{"formula": "orthorhombic CdCsLuTe3", "sg": "Cmcm, no. 63", "xc": "r2SCAN+rVV10", "remark": "without LO-TO splitting", "highest optical phonon frequency at Γ [cm-1]": 172}
{"formula": "orthorhombic Ge2K2O6Zn", "sg": "C222_1, no. 20", "xc": "r2SCAN meta-GGA", "remark": "without LO-TO splitting", "highest optical phonon frequency at Γ [cm-1]": 861}
{"formula": "rhombohedral Bi2MgO6Sn", "sg": "R3, no. 146", "xc": "r2SCAN meta-GGA", "remark": "without LO-TO splitting", "highest optical phonon frequency at Γ [cm-1]": 656}
{"formula": "rhombohedral Mg2O8Pt3", "sg": "R-3m, no. 166", "xc": "r2SCAN meta-GGA", "remark": "without LO-TO splitting", "highest optical phonon frequency at Γ [cm-1]": 630}
{"formula": "2H-AgGaO2", "xc": "r2SCAN meta-GGA", "remark": "without LO-TO splitting", "highest optical phonon frequency at Γ [cm-1]": 699, "observed": "AgGaO2 (3-layer polytype, R-3m): highest zone-centre phonon 674 cm⁻¹ (powder, Raman)"}
{"formula": "monoclinic AgAl2B2O7", "sg": "C2, no. 5", "xc": "r2SCAN meta-GGA", "remark": "has imaginary modes; without LO-TO splitting", "highest optical phonon frequency at Γ [cm-1]": 1324}
{"formula": "tetragonal Fe2OTe3Zn2", "sg": "P-4m2, no. 115", "xc": "r2SCAN meta-GGA", "remark": "without LO-TO splitting", "highest optical phonon frequency at Γ [cm-1]": 324}
{"formula": "monoclinic Cl6Na3Y", "xc": "r2SCAN+rVV10", "remark": "without LO-TO splitting", "highest optical phonon frequency at Γ [cm-1]": 280}
{"formula": "tetragonal AgF4Hg", "sg": "I4/mcm, no. 140", "xc": "r2SCAN meta-GGA", "remark": "without LO-TO splitting", "highest optical phonon frequency at Γ [cm-1]": 432}
{"formula": "monoclinic C8H7BrO", "sg": "Cc, no. 9", "xc": "r2SCAN+rVV10", "remark": "without LO-TO splitting", "highest optical phonon frequency at Γ [cm-1]": 3203}
{"formula": "Ge4Se9", "sg": "Pca21", "xc": "r2SCAN+rVV10", "remark": "without LO-TO splitting", "highest optical phonon frequency at Γ [cm-1]": 327}
{"formula": "trigonal CsO12Se2Ta3", "sg": "P-3m1, no. 164", "xc": "r2SCAN meta-GGA", "remark": "has imaginary modes; without LO-TO splitting", "highest optical phonon frequency at Γ [cm-1]": 1038}
{"formula": "K4CdAs2", "sg": "R-3m", "xc": "r2SCAN+rVV10", "remark": "without LO-TO splitting", "highest optical phonon frequency at Γ [cm-1]": 261}
{"formula": "orthorhombic Al2CaS2Se2", "sg": "Cccm, no. 66", "xc": "r2SCAN meta-GGA", "remark": "without LO-TO splitting", "highest optical phonon frequency at Γ [cm-1]": 487}
{"formula": "triclinic Gd4O12Zr3", "sg": "P-1, no. 2", "xc": "r2SCAN meta-GGA", "remark": "without LO-TO splitting", "highest optical phonon frequency at Γ [cm-1]": 707}
{"formula": "monoclinic Al2CrCuS8Ti2", "sg": "Cm, no. 8", "xc": "r2SCAN meta-GGA", "remark": "without LO-TO splitting", "highest optical phonon frequency at Γ [cm-1]": 440}
{"formula": "alpha-B3O6Pr", "xc": "r2SCAN meta-GGA", "remark": "without LO-TO splitting", "highest optical phonon frequency at Γ [cm-1]": 1436}
{"formula": "monoclinic CuLaSe2", "sg": "P2_1/c, no. 14", "xc": "r2SCAN meta-GGA", "remark": "without LO-TO splitting", "highest optical phonon frequency at Γ [cm-1]": 186}
{"formula": "double perovskite Ca3O6Os", "xc": "PBEsol+U", "remark": "without LO-TO splitting", "highest optical phonon frequency at Γ [cm-1]": 752}
{"formula": "monoclinic CrO4Re", "sg": "C2/m, no. 12", "xc": "r2SCAN+U", "remark": "without LO-TO splitting", "highest optical phonon frequency at Γ [cm-1]": 826}
{"formula": "monoclinic NaBC6H3F5", "sg": "P2_1, no. 4", "xc": "r2SCAN+rVV10", "remark": "without LO-TO splitting", "highest optical phonon frequency at Γ [cm-1]": 2413}
{"formula": "Ta3W", "sg": "Immm", "xc": "r2SCAN meta-GGA", "remark": "without LO-TO splitting", "highest optical phonon frequency at Γ [cm-1]": 183}
{"formula": "monoclinic IrLa2LiO6", "sg": "P2_1/c, no. 14", "xc": "r2SCAN meta-GGA", "remark": "without LO-TO splitting", "highest optical phonon frequency at Γ [cm-1]": 687}
{"formula": "Ba3FeO4", "sg": "R-3c", "xc": "r2SCAN+U", "remark": "without LO-TO splitting", "highest optical phonon frequency at Γ [cm-1]": 606}